Simulation summary

We ran PBEsol on NiHgPb4 (I422) (remark: without LO-TO splitting) and found that its highest zone-center phonon is 179 cm-1.

When zinc-blende scandium mononitride is calculated with PBE (remark: without LO-TO splitting), the highest zone-center phonon is 484 cm-1. In the lab, ScN (Fm-3m) shows a highest zone-centre phonon of 340.7 cm⁻¹ (film, spectroscopic ellipsometry).

When cubic ZnLa (Pm-3m, cubic) is calculated with PBEsol (remark: without LO-TO splitting), the highest zone-center phonon is 121 cm-1.

When orthorhombic Pt3Cs2S2Se2 (Fmm2, orthorhombic) is calculated with PBEsol, the longest distance from Pt to its first shell of neighbours is 2.466 Å.

We ran r2SCAN on rhombohedral GaInO3 (R3c, rhombohedral) ((11-20) plane strained biaxially by +1.6%, remaining dimensions unchanged) and found that its theoretical smallest direct gap is 2.193 eV. Experimentally, unstrained GaInO3 (β-Ga2O3 type, C2/m) has a band gap of 3.3 eV (approximate).

When YGdO3 (P3m1) is calculated with r2SCAN, the largest spin moment on one atom is 6.749 μB.

When trigonal GeSi5 (P3m1, trigonal) is calculated with SCAN (remark: doubtful: it includes the strain energy of another functional's geometry), the formation energy is 0.0 eV/atom.

We ran r2SCAN on tetragonal NbRuPb2O6 (P4/mcc, tetragonal) (remark: doubtful: it includes the strain energy of another functional's geometry) and found that its energy relative to the I4/m order is 15.01 meV/atom.